DFT results

formula & space group & case & theory & remark & work function [eV] & observed \\
\hline
monoclinic As$_{2}$Cl$_{2}$ScV & Pm & freestanding sheet, 2 layers & PBE+D2 & doubtful & 4.81 & - \\
orthorhombic CSi$_{2}$(010) slab & C222$_{1}$ & 11.0 Å film & DFT (r2SCAN) & doubtful: the cells may differ in a second way, such as a distortion that only some of them made, so their differences needn't come from the stated change & 4.88 & - \\
CoCu2 & Fm-3m & (111) surface, 12.8 Å film & DFT-PBE & doubtful: the cells may differ in a second way, such as a distortion that only some of them made, so their differences needn't come from the stated change & 4.14 & - \\
TaMoCN & P3m1 & (11-20) surface, 5.9 Å film & revPBE & - & 3.67 & - \\
trigonal ordered W$_{0.5}$Mo$_{0.5}$Si(10$\bar{1}$0) slab & P$\bar{3}$m1 & 5.4 Å film & r2SCAN+rVV10 & - & 4.67 & - \\
hexagonal ScSn$_{3}$(0001) slab & P6$_{3}$/mmc & 5.6 Å film & DFT (r2SCAN) & doubtful & 4.05 & - \\
HfSe$_{2}$SnTe$_{2}$ & - & freestanding sheet & hybrid DFT (HSE06) & doubtful: this k-mesh is coarse for a metal & 5.59 & - \\
Sb4S3SeTe2 & - & neutral Te vacancy (6-fold site) in a sheet, 20-atom cell & DFT-PBEsol & doubtful & 4.57 & - \\
hexagonal IMoP & P6$_{3}$mc & freestanding sheet, 2 layers & PBE+D3(BJ) & doubtful & 5.18 & - \\
hexagonal AlCu(11$\bar{2}$0) slab & P$\bar{6}$m2 & 11.0 Å film & DFT (LDA) & - & 4.18 & - \\
fcc Rh(111) slab & - & 10.9 Å film & DFT-PBEsol & - & 5.31 & work function 5.46 eV (single crystal, (111) face, recommended value from a review of measurements) \\
monoclinic MoS$_{6}$Sn$_{2}$ & C2/m & freestanding sheet, 2 layers & r2SCAN+rVV10 & doubtful: the cells may differ in a second way, such as a distortion that only some of them made, so their differences needn't come from the stated change & 5.80 & - \\
HfCoNiSi2 & I-4m2 & (100) surface, 3.7 Å film & DFT-PBEsol & - & 4.44 & - \\
cubic MoRuSi(110) slab & F$\bar{4}$3m & 8.1 Å film & DFT (LDA) & - & 4.47 & - \\
orthorhombic CaHfSi$_{2}$(010) slab & Amm2 & 8.0 Å film & rVV10 & - & 3.85 & - \\
CaCd$_{3}$ & - & (111) thin film, about 13 Å thick, with Bi for the outermost Ca & revPBE & - & 3.66 & - \\
rhombohedral CrGe$_{2}$Te$_{6}$W & R3 & freestanding sheet, 1 layer & DFT (LDA) & - & 4.76 & - \\
tetragonal FeGe$_{2}$LaMn(100) slab & I$\bar{4}$m2 & 6.2 Å film & DFT-PBE & - & 3.67 & - \\
GeIn$_{2}$Te$_{4}$ & - & I on the Te site (3-fold site) in a sheet, 1 in 16 & WC & doubtful & 4.97 & - \\
orthorhombic FeMoP(010) slab & Pnma & 7.3 Å film & DFT-PBEsol & - & 4.68 & - \\
hexagonal ordered Hf$_{0.5}$Ti$_{0.5}$N(11$\bar{2}$0) slab & P$\bar{6}$m2 & 9.1 Å film & RPBE & - & 3.74 & - \\
monoclinic Ge$_{2}$MoSi$_{4}$W$_{2}$(001) slab & C2 & 13.4 Å film & HSEsol & - & 4.35 & - \\
hexagonal ReSTe & P6$_{3}$mc & freestanding sheet, 1 layer & DFT-PBE & doubtful & 2.90 & - \\
tetragonal CrN$_{5}$Ti$_{3}$Zr(110) slab & I4mm & 8.6 Å film & hybrid DFT (HSE06) & doubtful: this k-mesh is coarse for a metal & 2.54 & - \\
epsilon-Ag3Sn & Pmmn & (100) surface, 9.5 Å film & vdW-DF-C09 & - & 4.46 & - \\
EuGe2-type BaSi$_{2}$(11$\bar{2}$0) slab & - & 8.2 Å film & DFT-PBE & - & 3.10 & - \\
hexagonal CoCu(11$\bar{2}$0) slab & P$\bar{6}$m2 & 6.1 Å film & DFT-PBEsol & - & 4.59 & - \\
rhombohedral Ca$_{2}$P(11$\bar{2}$0) slab & R$\bar{3}$m & 14.6 Å film & DFT (r2SCAN) & - & 2.92 & - \\
ScAg & - & (110) film, about 10 Å thick, with Mg for the outermost Sc & DFT-PBEsol & - & 3.86 & - \\
monoclinic Mo$_{2}$S$_{8}$TaW & Cm & freestanding sheet, 2 layers & r2SCAN+rVV10 & - & 5.94 & - \\
rhombohedral AlCo(10$\bar{1}$0) slab & R$\bar{3}$m & 6.2 Å film & DFT-PBE & - & 4.06 & - \\
monoclinic Al$_{2}$GaN$_{4}$Y(010) slab & C2/m & 4.6 Å film & hybrid DFT (HSE06) & - & 4.45 & - \\